First-principles data

Compound	Space group	System	Functional	Remark	Result	observed
hexagonal Ni$_6$As$_2$P	P$\bar{6}$, hexagonal	(0001)-plane biaxial strain: +1.5%	DFT-PBEsol	doubtful: the k-mesh, or the interpolation on it, may be too coarse	density of states N(E) averaged over approximately E$_F$ ± 0.2 eV 0.655 states/eV per atom	-
Pb4SnSe4Te	R3m	-	vdW-DF-C09	-	calculated minimum direct band gap 0.328 eV	Pb4SnSe4Te (alloy, Fm-3m): band gap = 0.14 eV (300 K, handbook value)
kesterite-type Cu$_2$ZnSnSe$_4$	-	-	PET-OMat-S+D3(BJ) (machine-learned potential)	-	volume 23 Å³ per atom	Cu2ZnSnSe4 (I-42m): volume = 22.93 Å³/atom (diffraction)
trigonal W$_2$MoO$_9$	P$\bar{3}$m1, trigonal	(0001) in-plane biaxial strain of +3%, no out-of-plane cell relaxation	DFT-PBE	doubtful: the gap is so narrow that the bands may be inverted	electron effective mass m* 0.23 m₀	-
orthorhombic ScBP$_2$	Amm2, orthorhombic	pressure: 8 GPa	DFT-PBEsol	-	density of states N(E) averaged over approximately E$_F$ ± 0.4 eV 0.226 states/eV per atom	-
hexagonal MoPt	P$\bar{6}$m2, hexagonal	(0001) in-plane biaxial strain of -3%, no out-of-plane cell relaxation	WC	-	density of states N(E) averaged over approximately E$_F$ ± 0.2 eV 0.721 states/eV per atom; average Fermi velocity 6.048 10⁵ m/s; elastic strain energy 65.97 meV/atom; mean in-plane stress σ$_∥$ (positive = tensile) -24.05 GPa	-
orthorhombic SnSi$_2$Ge$_3$	Imm2, orthorhombic	(001)-plane biaxial strain: +1.2%	GFN1-xTB (tight binding)	-	elastic strain energy 2.172 meV/atom; mean in-plane stress σ$_∥$ (positive = tensile) 1.175 GPa	-
rhombohedral ordered Cd$_{0.2}$Mg$_{0.8}$S$_{0.6}$Se$_{0.4}$	R3m, rhombohedral	-	DFT-PBEsol	-	elastic tensor component C$_{13}$ 38.32 GPa; elastic tensor component C$_{33}$ 82.55 GPa; elastic tensor component C$_{44}$ 14.64 GPa; Hill-averaged Poisson ratio 0.361; longitudinal sound speed in the polycrystalline material 4.899 km s⁻¹; transverse elastic wave velocity in the polycrystal 2.285 km s⁻¹	-
tetragonal Mo$_2$HfCN$_2$	I4/mmm, tetragonal	-	DFT-PBEsol	-	density ρ 10.73 g/cm^3; mean nearest-neighbour (NN) spacing 2.123 Å; length of lattice vector a 3.129 Å; cell parameter along the c axis 12.98 Å; mean Mo-site bond distance (CN = 6) 2.187 Å	-
rhombohedral KAgO	R3m, rhombohedral	-	DFT-HSE06	-	calculated electronic band gap 0.0 eV	-
trigonal Sr$_2$GeMnO$_6$	P$\bar{3}$m1, trigonal	pressure: 6 GPa	DFT-PBE	not the ground state	largest local magnetic moment (spin contribution) 2.658 μ_B	-
tetragonal BaTiO$_3$	-	ε = +2% along [100], all other strain components zero	GW (G₀W₀@PBE)	-	calculated minimum direct band gap 3.761 eV	unstrained BaTiO3 (P4mm): smallest direct gap = 3.05 eV (298 K, optical absorption)
monoclinic ordered In$_{0.6}$Ga$_{0.4}$N	C2/m, monoclinic	-	DFT-PBEsol	-	volume 11 Å³ per atom	-
tetragonal Ge$_2$Si	I$\bar{4}$m2, tetragonal	(110)-plane biaxial strain: +2%	rev-vdW-DF2	-	elastic strain energy 7.194 meV/atom; mean in-plane stress σ$_∥$ (positive = tensile) 2.466 GPa	-
w-BN	-	uniaxial strain ∥ [0001]: +0.5%	DFT-PBEsol	-	lowest zone-centre optic mode frequency (negative when imaginary) 468.0 cm^-1; ε$_∞$ (isotropic average) 4.642	unstrained BN (cubic, F-43m): electronic permittivity = 4.5 (300 K)
2H-ZnSe	-	-	DFT-PBEsol	-	lowest zone-centre optic mode frequency (negative when imaginary) 54.54 cm^-1	-
hexagonal CoTe	P6$_3$/mmc, hexagonal	-	MACE-MPA-0 (machine-learned potential)	without LO-TO splitting	highest-frequency Γ mode without LO–TO splitting 228 cm^-1	-
orthorhombic TiSiO$_4$	Ima2, orthorhombic	pressure: 3 GPa	DFT-r2SCAN	-	length of lattice vector a 5.505 Å; cell parameter along the b axis 9.644 Å; cell parameter along the c axis 7.621 Å; density ρ 2.297 g/cm^3; mean nearest-neighbour (NN) spacing 1.673 Å; mean Ti-site bond distance (CN = 4) 1.793 Å	-
cubic CaF$_2$	Fm$\bar{3}$m, cubic	uniaxial strain ∥ [110]: -1.5%	PBE+D3(BJ)	-	elastic strain energy 1.223 meV/atom; uniaxial stress (+ tensile, − compressive) -1.405 GPa	-
LaScSi2O7	C2	on the lattice of LaLuSi2O7	revTPSS	-	calculated minimum direct band gap 4.852 eV	-
monoclinic CdMnTe$_2$	Cm, monoclinic	uniaxial strain ∥ [010]: -0.75%	PW91	-	largest local magnetic moment (spin contribution) 4.085 μ_B	-
orthorhombic Ba$_2$OI$_2$	Cmmm, orthorhombic	uniaxial strain ∥ [010]: +2%	HSE06@PBE	-	calculated electronic band gap 3.6 eV	-
γ-GaSe	-	-	r2SCAN+D3(BJ)	-	lowest zone-centre optic mode frequency (negative when imaginary) 59.07 cm^-1	-
trigonal SiO$_2$	P3$_1$21, trigonal	(0001) in-plane biaxial strain of +3.6%, no out-of-plane cell relaxation	DFT-r2SCAN	-	total (electronic + ionic) dielectric constant 4	unstrained SiO2 (quartz, P3121): static permittivity = 4.52
hexagonal TiSiC$_2$	P6$_3$mc, hexagonal	constrained to the HfSiC$_2$ lattice	DFT-PBE	-	lowest zone-centre optic mode frequency (negative when imaginary) 97.34 cm^-1; ε$_∞$ (isotropic average) 12.93; static refractive index n(0) averaged over directions 3.596	-
defect chalcopyrite ZnGa2S4	I-4	-	DFT-PBE	-	volume 22 Å³ per atom	-
hexagonal HfSiC$_2$	P6$_3$mc, hexagonal	constrained to the TiSiC$_2$ lattice	DFT-PBE	-	calculated minimum direct band gap 0.965 eV	-
Au2AgSn	P-6m2	-0.8% biaxial strain in the (0001) plane	DFT-PBEsol	-	calculated electronic band gap 0.0 eV	-
monoclinic ordered Cd$_{0.625}$Zn$_{0.375}$S$_{0.5}$Se$_{0.5}$	Cm, monoclinic	-	revTPSS	-	reciprocal of the direction-averaged inverse hole effective mass 0.285 m₀	-
Si2C3	I-4m2	-2.4% uniaxial strain along [001]	DFT-r2SCAN	-	elastic strain energy 7.587 meV/atom; uniaxial stress (+ tensile, − compressive) -10.50 GPa	-
CdHgSeTe	P3m1	-	Stillinger-Weber (force field)	-	VRH shear modulus G 19.50 GPa; aggregate Young's modulus Y (VRH) 51.36 GPa; elastic tensor component C$_{11}$ 74.48 GPa; elastic tensor component C$_{12}$ 35.43 GPa; elastic tensor component C$_{13}$ 30.80 GPa; elastic tensor component C$_{33}$ 77.21 GPa	-
hexagonal AgInBi$_2$	P$\bar{6}$m2, hexagonal	-	MACE-MPA-0 (machine-learned potential)	-	formation energy per atom 0.1 eV atom⁻¹	-